According to LDA, Sn3Si4C3Ge4 (space group R3m) (at p = 2 GPa) has an electronic density of states near the Fermi level (within about 0.4 eV) of 0.282 states/eV per atom.
According to PBEsol, intermetallic AgCuIn4 (space group I422) has a unit-cell edge length a of 6.774 angstrom, a c lattice constant of 5.347 angstrom, a crystal density of 8.535 g/cc and a mean nearest-neighbour distance of 2.812 angstrom.
At the HSE06@PBE level, intermetallic BaMg2Bi2 (space group P-3m1) (+2.4% uniaxial strain parallel to [0001]) shows a computed minimum direct band gap of 1.210 eV.
According to r2SCAN, CrNbCSi (space group Pmm2) has an electronic density of states near the Fermi level (within about 0.2 eV) of 0.644 states/eV per atom and a Fermi velocity averaged over the Fermi surface of 2.394 10⁵ m/s.
According to PET-OMAD-S (machine-learned potential), trimagnesium dibismuthide (space group Pn-3m) has an average volume per atom of 31.0 Å³/atom.
According to PBEsol, intermetallic AlAg (space group R-3m) has a crystal density of 6.914 g/cc, a mean nearest-neighbour distance of 2.768 angstrom, a unit-cell edge length a of 2.918 angstrom, a c lattice constant of 13.18 angstrom and a mean distance d_avg of the 12 nearest atoms from the Ag site of 2.843 angstrom.
At the PBEsol level, lead(II) zirconate (space group Pm-3m) (at p = 5 GPa) shows an arithmetic mean of the Voigt and Reuss shear moduli of 87.60 GPa, a VRH Young's modulus of 228.0 GPa, a single-crystal elastic constant C11 of 367.4 GPa, a single-crystal elastic constant C12 of 103.1 GPa and a single-crystal elastic constant C44 of 66.13 GPa. Measurements on PbZrO3 (cubic perovskite, Pm-3m) at ambient pressure find a C11 of 212.3 GPa (single crystal, paraelectric phase, about 151 K above the antiferroelectric transition, Brillouin light scattering) and a C44 of 62.6 GPa (single crystal, paraelectric phase, close to the antiferroelectric transition temperature, Brillouin light scattering).
At the MACE-MPA-0 (machine-learned potential) level, intermetallic YVZr2 (space group P3m1) shows a lowest zone-center optical phonon frequency (negative if imaginary) of -29.68 cm^-1.
At the PET-MAD-S 1.6+D3(BJ) (machine-learned potential) level, SnSi6C7 (space group R3m) (-1.5% uniaxial strain along [0001]) shows an average volume per atom of 10.9 Å³/atom.
At the PBE level, Y4As2Te3 (space group P-6m2) shows a computed E_gap of 0.00 eV.
According to MACE-MPA-0 (machine-learned potential), BaAg2S2 (barium silver sulfide) (space group P-3m1) (-3% (10-10) biaxial strain) has an E(ε) − E(0) of 12.70 meV atom⁻¹ and a mean biaxial stress (tension positive) of -2.829 GPa.
According to CHGNet 0.3.0 (machine-learned potential), BaMnSb2 (barium manganese antimonide) (space group I4/mmm) (-1.2% (100) biaxial strain) has an E(ε) − E(0) of 1.122 meV atom⁻¹ and a mean biaxial stress (tension positive) of -0.493 GPa.
According to PBEsol, intermetallic CoFe (space group Cmmm) (-3% (001) biaxial strain) has an average volume per atom of 10.6 Å³/atom. In experiments on unstrained CoFe (Pm-3m), the volume is 11.66 Å³/atom (diffraction).
According to r2SCAN+rVV10, Ge2Y2Te5 (space group P-3m1) has an average volume per atom of 30.9 Å³/atom.
At the r2SCAN+D3(BJ) level, rock-salt rubidium bromide (space group Fm-3m) (-3% [001] uniaxial strain, lateral dimensions fixed) shows a computed minimum direct band gap of 5.006 eV. Experimentally, unstrained RbBr (rocksalt, Fm-3m) has a band gap of 7.4 eV.
At the LDA level, a two-dimensional structure of zirconium disulphide (uniaxial Δa/a0 = +1.5%, with a the shortest lattice vector) shows an E(ε) − E(0) of 2.128 meV atom⁻¹ and a σ2D (uniaxial, tensile positive) of 1.196 N/m.
According to r2SCAN, silicon(IV) selenide (space group P42/mnm) has a formation energy per atom of -0.10 eV per atom. Experiment gives SiSe2 (phase not stated) a formation enthalpy of -177.6 kJ/mol (single crystal, 298.15 K, fluorine combustion calorimetry).
At the PBE+U level, a two-dimensional structure of ferrous chromate shows an electronic density of states near the Fermi level (within about 0.2 eV) of 0.089 states/eV per atom, a spin polarization around the Fermi energy of 100 % and a maximum site-projected spin moment of 3.449 μ_B.
At the PET-OMat-S (machine-learned potential) level, intermetallic BaZrGa6 (space group P4/mmm) shows a lowest zone-center optical phonon frequency (negative if imaginary) of -67.21 cm^-1.
According to PBE, Ag3Co3Sn2 (space group R3m) has a crystal density of 9.651 g/cc, a mean nearest-neighbour distance of 2.672 angstrom, a unit-cell edge length a of 4.449 angstrom, a c lattice constant of 22.22 angstrom and a d_avg (Co site to first-shell neighbours) of 2.872 angstrom.
According to PBEsol, a two-dimensional structure of platinum(IV) selenide (under an in-plane biaxial strain of +0.75%) (remark: without LO-TO splitting) has an ω_max(Γ) of 230 cm^-1.
At the revPBE level, BiAuTeSe (space group R3m) shows an electronic density of states near the Fermi level (within about 0.2 eV) of 0.275 states/eV per atom and a Fermi velocity averaged over the Fermi surface of 6.372 10⁵ m/s.
At the r2SCAN+rVV10 level, ReTiSe3Te (space group P3m1) (at p = 6 GPa) shows an average volume per atom of 20.6 Å³/atom.
According to PBE, MgZn6O7 (magnesium zinc oxide) (space group Cm) (+1.5% biaxial strain in (001), no Poisson relaxation) has a computed E_gap of 0.87 eV.
According to PW91, Sr2TiSnO6 (strontium titanium tin oxide) (space group P4/m) (remark: doubtful: it includes the strain energy of another functional's geometry) has a formation energy per atom of -2.75 eV per atom.
At the PET-OMat-S (machine-learned potential) level, Hf2NbNiSi4 (hafnium niobium nickel silicide) (space group Pm) (remark: without LO-TO splitting) shows an ω_max(Γ) of 449 cm^-1.
At the PBE level, intermetallic Y2RhZn (space group P4/mmm) (+3% (001) biaxial strain) (remark: doubtful) shows an electronic density of states near the Fermi level (within about 0.2 eV) of 0.740 states/eV per atom, a Fermi velocity averaged over the Fermi surface of 4.596 10⁵ m/s and an E(ε) − E(0) of 14.14 meV atom⁻¹.
At the MACE-MPA-0 (machine-learned potential) level, Mg3ZnSn2O8 (space group R-3m) shows a single-crystal elastic constant C44 of 55.85 GPa, a Voigt-Reuss-Hill Poisson ratio ν_VRH of 0.313, a polycrystalline P-wave velocity of 6.778 km s⁻¹, a transverse acoustic velocity vT in polycrystalline form of 3.533 km s⁻¹ and an elastic Debye temperature θD of 518.4 K.
At the PBE level, cobalt metal (space group Fm-3m) shows a total magnetic moment per atom of 1.60 μ_B/atom. Experimentally, it has a saturation moment per atom of 1.7 μB (fcc, approximate value).
At the PBEsol level, intermetallic Mo3Re7 (space group P3m1) shows a unit-cell edge length a of 2.752 angstrom, a c lattice constant of 22.68 angstrom, a crystal density of 17.77 g/cc and a mean nearest-neighbour distance of 2.716 angstrom.
At the PET-OMat-S (machine-learned potential) level, high-temperature clinoenstatite (MgSiO3) (space group C2/c) (+0.75% biaxial strain in the (001) plane) shows an E(ε) − E(0) of 0.696 meV atom⁻¹ and a mean biaxial stress (tension positive) of 1.317 GPa.
At the PBEsol level, YSc4InN6 (yttrium scandium indium nitride) (space group Cm) (-1.5% uniaxial strain parallel to [010]) shows a directional harmonic mean hole mass ⟨1/mh*⟩⁻¹ of 0.374 m_0, an E(ε) − E(0) of 2.833 meV atom⁻¹ and a uniaxial tensile stress (negative in compression) of -5.010 GPa.